Simulation summary

compound & space group & method & result & experiment \\
\hline
IrNi$_{4}$Pt$_{2}$Ta$_{3}$ & Pmmn, No. 59 & r²SCAN & heat of formation -0.48 eV/atom & - \\
calcium hexafluorozirconate & Ia-3, No. 206 & r²SCAN0 & theoretical direct band gap 10.55 eV; ρ 3.68 g/cm³; signed distance to the hull of all other phases (positive above) 73 meV/atom & - \\
Br$_{5}$HTl$_{2}$V$_{2}$ & Cm, No. 8 & r²SCAN+U+rVV10 & heat of formation -0.88 eV/atom & - \\
boron carbide & Cm, No. 8 & diffusion Monte Carlo on cohesion (with LDA's fixed nodes, against r²SCAN+rVV10) & diffusion Monte Carlo correction to the cohesive energy -0.22 eV/atom & - \\
RuIr2Zn & Cmcm & GGA-PBE & B$_{0}$ 250 GPa & - \\
Li2CoOS & Pmc21 & r²SCAN & magnetic moment per atom 0.00 μB per atom & - \\
Cs2WO4 & Fddd & r²SCAN+rVV10 & theoretical direct band gap 5.11 eV & - \\
K$_{6}$Po$_{2}$Te & I4/mmm, No. 139 & PBEsol, quasi-harmonic to first order & average linear thermal expansion coefficient at room temperature (PBEsol) 28.5 ppm/°C; mode-averaged Grüneisen parameter at room temperature calculated with the PBEsol functional 1.26; PBEsol thermal pressure coefficient at room temperature 1.11 MPa/K & - \\
As$_{2}$Bi$_{2}$Ge$_{2}$Se$_{3}$ & P-3m1, No. 164 & HSE06 with spin-orbit coupling & theoretical VBM–CBM gap 0.26 eV & - \\
PtUTe & Imm2 & GGA-PBE & heat of formation -0.44 eV/atom & - \\
MoO$_{8}$V$_{2}$ & Pmmn, No. 59 & r²SCAN+rVV10 & average volume per atom 12.9 Å^3/atom & MoO8V2 (Cmm2): volume = 13.18 Å³/atom (diffraction) \\
B2CN2 & R3m & derived from r²SCAN and from AFQMC on cohesion (with the RPA's size correction) & cohesive energy density (CED) by auxiliary-field QMC 1.17 eV/Å³ & - \\